| compound | symmetry | system | theory | remark | result | expt. |
|---|---|---|---|---|---|---|
| L10 PtZn | P4/mmm | - | r2SCAN-L | - | density of electronic states g(E) within roughly 0.2 eV on either side of the Fermi level 0.223 states/eV per atom; mean Fermi velocity ⟨v_F⟩ 10.74 10⁵ m/s | - |
| zinc-blende GaSb | F-43m | +6.75% shear strain between [110] and [001] | DFT-PBEsol | - | frequency of the lowest Γ-point optical mode (negative values denote imaginary frequencies) 211.5 1/cm | - |
| Mg₂CaP₂O₈ | R3̄ | - | DFT (LDA) | - | electron effective mass 0.44 m_0 | - |
| YIn2ScO6 | P1 | - | DFT-r2SCAN | - | Hill shear modulus 62.61 GPa; Hill-averaged Young's modulus 166.5 GPa; isotropic Poisson ratio (VRH) 0.329; isotropic aggregate V_P 6.540 km s⁻¹; speed of sound (shear waves, polycrystal) 3.299 km s⁻¹ | - |
| TlHg | Pm3̄m | - | PET-OMAD-S (machine-learned potential) | - | E_f 0.0 eV/atom | - |
| SbTe₂ | C2/m | on the lattice of AsTe2 | DFT (LDA) | without LO-TO splitting | highest-frequency Γ mode without LO–TO splitting 165 1/cm | - |
| AlIn₄PAs₄ | Imm2 | - | DFT-r2SCAN | - | hole eff. mass (directional harmonic avg.) 0.113 m_0 | - |
| MgCd3Se2S2 | Cmm2 | - | HISS | doubtful: it includes the strain energy of another functional's geometry | mixing enthalpy with respect to P4̄3m MgCd₃S₄ and P4̄3m MgCd₃Se₄ 6.673 meV atom⁻¹ | - |
| AlZnMn₄ | Cmmm | - | optB88-vdW | - | density of electronic states g(E) within roughly 0.2 eV on either side of the Fermi level 0.837 states/eV per atom | - |
| AlMnMo | I4mm | - | DFT-HSE06 | - | elastic stiffness c13 150.4 GPa; elastic stiffness c33 312.4 GPa; elastic stiffness c44 123.1 GPa; isotropic Poisson ratio (VRH) 0.253; isotropic aggregate V_P 7.141 km s⁻¹; speed of sound (shear waves, polycrystal) 4.104 km s⁻¹ | - |
| Y2NiZnSi2 | Pmm2 | - | OFR2 | - | density of electronic states g(E) within roughly 0.2 eV on either side of the Fermi level 0.561 states/eV per atom | - |
| ZnPbSSe | P3m1 | - | DFT-r2SCAN | - | electron effective mass 0.22 m_0 | - |
| GaIn₅As₃PSb₂ | P1 | +2.4% biaxial strain in the (010) plane, other dimensions held | DFT-PBEsol | without LO-TO splitting | highest-frequency Γ mode without LO–TO splitting 280 1/cm | - |
| Cu₂TiGe | P4/mmm | - | DFT-r2SCAN | - | basal-plane ρ_e-ph at 300 K 21.91 μΩ-cm; phonon-limited resistivity along the c axis at 300 K 31.70 μΩ-cm; λ 0.368; electronic mean free path ℓ at 300 K 5.493 nm | - |
| Zn₃MgS₃Se | P3m1 | on the lattice of CdZn3S3Se | DFT-r2SCAN | - | calculated VBM–CBM gap 2.1 eV | - |
| ZrHf₂N₂ | R3̄m | - | PET-MAD-S 1.6 (machine-learned potential) | without LO-TO splitting | highest-frequency Γ mode without LO–TO splitting 472 1/cm | - |
| Sc₃CdN | Pm3̄m | - | AM05 | - | frequency of the lowest Γ-point optical mode (negative values denote imaginary frequencies) 140.8 1/cm | - |
| CaCdGa3 | I-4m2 | - | MS2 | - | density of electronic states g(E) within roughly 0.2 eV on either side of the Fermi level 0.216 states/eV per atom | - |
| AgTiZr₂ | P4₂/mmc | - | MS-B86bl | - | density of electronic states g(E) within roughly 0.2 eV on either side of the Fermi level 1.266 states/eV per atom | - |
| Fe2CoGe | P4/mmm | +1% biaxial strain in the (100) plane, other dimensions held | DFT-r2SCAN | - | magnetization M 1.8 μB per atom | unstrained Fe2CoGe (F-43m): saturation moment per atom 1.35 μB (polycrystal, 5 K, SQUID magnetometry at 5 T) |
| Zn₄HgS₅ | I4̄ | -0.8% biaxial strain in the (001) plane | r2SCAN0 | - | calculated minimum direct band gap 3.517 eV | - |
| SnBr₄ | P4̄3m | - | MS2 | - | calculated minimum direct band gap 3.001 eV | - |
| BeCsAs | P4/nmm | - | vdW-DF3-opt1 | - | calculated VBM–CBM gap 0.6 eV | - |
| alpha-NiS | P63/mmc | - | AM05 | - | density of electronic states g(E) within roughly 0.2 eV on either side of the Fermi level 0.597 states/eV per atom | - |
| AgLi₂PSe₄ | I4̄2m | - | DFT-r2SCAN | doubtful | electron effective mass 0.51 m_0 | - |
| Ba2CuAl2 | R-3m | - | OFR2 | - | density of electronic states g(E) within roughly 0.2 eV on either side of the Fermi level 0.881 states/eV per atom | - |
| Hg₇S₄Se₃ | R3m | - | PET-OMat-S (machine-learned potential) | - | volume per atom 29 Å³ per atom | - |
| Al₄NP₂As | P4̄m2 | - | DFT-PBEsol | - | frequency of the lowest Γ-point optical mode (negative values denote imaginary frequencies) 82.08 1/cm | - |
| LiTlC | F-43m | - | DFT-PBEsol | - | B_0 82 GPa | - |
| GaNaSiO₄ | I4̄ | - | MS0 | - | electron effective mass 0.46 m_0 | - |
| NbHfCN | I-4m2 | - | DFT-r2SCAN | - | volume per atom 12 Å³ per atom | - |
| scheelite-type VYO₄ | - | - | HSE12 | doubtful: it includes the strain energy of another functional's geometry | ΔE (vs. I41/amd phase) 43.33 meV atom⁻¹ | - |